Simulation summary

formula & symmetry & case & theory & remark & result & measured \\
\hline
Y2GaSi2 & P4/mbm & - & DFT-PBEsol & - & electron-phonon resistivity at 300 K 28.2 micro-ohm cm & - \\
Al$_3$Au$_4$Zn & P4/mmm & - & DFT-r2SCAN & - & N(E) within ~0.2 eV of E$_F$ 0.226 states/eV per atom & - \\
ordered GeSe$_{0.25}$Te$_{0.75}$ & Cmmm & - & DFT (LDA) & - & softest optical mode frequency at q = 0 (negative if unstable) -99.08 cm-1 & - \\
Mo$_2$RuRh$_3$Si$_2$ & I4mm & -1.6% [110] uniaxial strain & vdW-DF2 & - & N(E) within ~0.2 eV of E$_F$ 0.470 states/eV per atom & - \\
silicon(IV) oxide & Pnma & - & PET-OMat-S (machine-learned potential) & - & mean κ$_{lat}$ (T = 300 K) 19.00 W/(m·K); mean phonon thermal conductivity κ$_{ph}$ at 300 K, excluding phonon-isotope scattering 19.07 W/(m·K) & SiO2 (amorphous, vitreous silica): thermal conductivity 1.4 W/(m K) (298 K) \\
montroydite (mercury monoxide) & - & -2% biaxial strain parallel to (001) & rVV10 & - & volume 16.8 Å3/atom & unstrained HgO (Pnma): volume 16.07 Å³/atom (diffraction) \\
ordered K$_{0.5}$Rb$_{1.5}$PdO$_2$ & Cm & - & DFT-PBEsol & - & v$_t$ (polycrystal) 2.086 km s⁻¹; Debye temperature derived from elastic moduli 269.8 K & - \\
ordered CdS$_{0.25}$Se$_{0.25}$Te$_{0.5}$ & R$\bar{3}$m & external pressure of 1.5 GPa & DFT-PBEsol & - & N(E) within ~0.2 eV of E$_F$ 0.278 states/eV per atom & - \\
Sn2ZrTiS4Se4 & C2/m & - & r2SCAN+D3(BJ) & - & N(E) within ~0.4 eV of E$_F$ 0.185 states/eV per atom & - \\
ZrSi$_4$C$_5$ & P3m1 & - & DFT-r2SCAN & doubtful & directionally averaged hole effective mass (harmonic mean) 0.694 m₀ & - \\
Hg$_3$SSe$_2$ & P3m1 & ε = -2.4% along [11$\bar{2}$0], all other strain components zero & PBE0 & doubtful: the k-mesh, or the interpolation on it, may be too coarse & calculated bandgap 0.48 eV & - \\
silver aluminum ditelluride & P$\bar{4}$m2 & - & MN15-L & - & directionally averaged hole effective mass (harmonic mean) 0.318 m₀ & - \\